Calculated properties

When orthorhombic Ca₃Al₂Ge₃ (#63) is calculated with LDA, the volume is 21 A^3/atom.
We ran r2SCAN on cubic Rb₂AgScF₆ (#225) and found that its volume is 17 A^3/atom.
We ran HSE06 on cubic BaSi₂O₄S (#216) and found that its volume is 13 A^3/atom.
When TaNi2 (Fd-3m) (no spin) is calculated with r2SCAN, the volume is 13 A^3/atom. Experiment gives TaNi2 (I4/mmm) a volume of 13.11 Å³/atom (diffraction).